Calculated properties

| formula | space group | case | functional | remark | result | measured |
|---|---|---|---|---|---|---|
| CoSn4 | Ccce | (010) surface | r2SCAN | - | r2SCAN molecular adsorption energy of H₂O -0.12 eV | - |
| luzonite Ga3AlAs4 | P-43m | - | r2SCAN+rVV10 | - | formation energy from the elements -0.48 eV per atom | - |
| chalcopyrite CuInS₂ | I4̄2d, #122 | - | r2SCANh | - | calculated E_g^dir 1.09 eV; ρ 4.75 g cm⁻³; E_compound − E_competing phases -68 meV/atom | band gap = 1.5 eV (optical absorption and thermoreflectance), density = 4.75 g/cm³ (chalcopyrite) |
| Sc₃Fe₇B₂(011̄5) surface | R3̄m, #166 | - | r2SCAN | - | surface energy γ 2.31 J/m^2 | - |
| RuB₂(100) surface | Pmmn, #59 | - | PBEsol | - | surface energy γ 2.85 J/m^2 | - |
| LiTaTeO₆ | R3, #146 | - | PBEsol | - | calculated band gap 2.55 eV | - |
| Cs₃Hg₄ | Immm, #71 | - | r2SCAN+rVV10 | - | incompressibility 11 GPa | - |
| ilmenite-type MnSnO₃ | - | - | r2SCAN+U | - | ρ 6.08 g cm⁻³; E_compound − E_competing phases 1 meV/atom | - |
| 4H-Ag | - | - | r2SCAN+rVV10 | - | net magnetization 0.00 Bohr magnetons per atom | - |
| Cu₂ZnSiTe₃S(010) surface | Cm, #8 | - | r2SCAN | - | r2SCAN molecular adsorption energy of CH₄ -0.11 eV | - |
| W2Mn3Si | P63/mmc | (11-21) surface | r2SCAN | - | surface energy γ 2.59 J/m^2 | - |
| LiIr₃ | Imm2, #44 | - | r2SCAN | - | ρ 17.82 g cm⁻³; E_compound − E_competing phases -43 meV/atom; cohesion energy 5.94 eV per atom; DOS at E_F 0.66 per eV per atom | - |
| Li₃NbO₄ | I4̄3m, #217 | - | the study of doping limits (r2SCAN, against HSE06's band edges) | - | n-type doping limit below the CBM 0.12 eV; p-type pinning energy relative to the VBM 1.36 eV | - |
| LuRh | Pm-3m | - | r2SCAN | - | net magnetization 0.00 Bohr magnetons per atom | - |
| Fe₅GaAl₄(103) surface | P4/mmm, #123 | - | r2SCAN | - | surface energy γ 1.73 J/m^2 | - |
| trigonal Na₄Ti₅O₁₂ | - | - | HSE06 | - | calculated E_g^dir 4.25 eV | - |
| orthorhombic LaFeO₃(001) surface | Pnma, #62 | - | r2SCAN+U | - | surface energy γ 1.26 J/m^2 | - |
| Zr₅BN₄ | I4/m, #87 | - | r2SCAN | - | shear modulus of elasticity 164 GPa; Young's modulus 401 GPa | - |
| Al₃₅WN₃₆ | Cm, #8 | - | r2SCAN | - | net magnetization 0.00 Bohr magnetons per atom | - |
| Fe₂Co₁₃(1̄13) surface | P1̄, #2 | - | r2SCAN | on (−113), nearest to Co | dissociation barrier of adsorbed NH₃ (r2SCAN) 1.09 eV; E_a(NH₃(g) dissociative adsorption, r2SCAN) 0.13 eV; r2SCAN transition-state energy for NH₃ dissociation 0.126 eV | - |
| Mo₄Cr₃ | I4/mmm, #139 | - | r2SCAN | - | equilibrium crystal shape (ECS) elongation 1; Wulff shape flatness 1.1; area-averaged γ of the equilibrium crystal shape (ECS) 2.76 J/m^2; formation energy of a 5 nm nanoparticle 0.459 eV per atom | - |
| Pd₅SnSi(001) surface | P4/mmm, #123 | - | RPBE | - | RPBE ΔE_ads(*O) 1.19 eV; RPBE adsorption energy of CO -1.17 eV; DFT-RPBE adsorption energy of atomic oxygen minus that of CO 2.352 eV | - |
| SnGe₃O₈ | Immm, #71 | rhodium-for-tin substitution | the study of a defect (r2SCAN, against HSE06's band edges) | - | ΔH_f of the defect at E_F = E_VBM + E_g/2 in its most favorable growth limit -0.14 eV | - |
| CuZn₂GaTe₄ | I4̄2m, #121 | potassium-for-zinc substitution | the study of a defect (r2SCAN, against HSE06's band edges) | - | ΔH_f of the defect at E_F = E_VBM + E_g/2 in its most favorable growth limit 2.03 eV | - |
| CaLaIr₄Ga₄ | P4/mmm, #123 | - | r2SCAN | - | shear modulus of elasticity 54 GPa; Young's modulus 141 GPa | - |
| Y₂PdAg | Fm3̄m, #225 | - | r2SCAN | - | ρ 7.22 g cm⁻³; E_compound − E_competing phases 31 meV/atom; cohesion energy 4.40 eV per atom; DOS at E_F 0.70 per eV per atom | - |
| PbTi(BO₃)₂(101̄4) surface | R3̄, #148 | - | r2SCAN | - | surface energy γ 0.58 J/m^2 | - |
| Nb2AlC MAX phase | P63/mmc | (10-10) surface | the study of adsorption in HSE06 (starting from r2SCAN's structures) | - | HSE06-calculated oxygen adsorption energy ΔE_O -2.11 eV | - |
| Ag₂SnTe₃(010) surface | Cc, #9 | - | r2SCAN+rVV10 | - | surface energy γ 0.43 J/m^2 | - |
| HgCd₄S₅ | R3m, #160 | cadmium self-interstitial | r2SCAN+rVV10 | with one Hg atom pushed out of its site, with the framework broken | Cd–host binding energy for a single guest atom -0.92 eV | - |
| BiSbTe₃ | R3m, #160 | - | rev-vdW-DF2 | - | calculated band gap 0.17 eV | - |
| Cs₈PbMg₃(SeO₄)₈·24H₂O | P1̄, #2 | - | r2SCAN | - | mean atomic volume 12.7 Å³ per atom | - |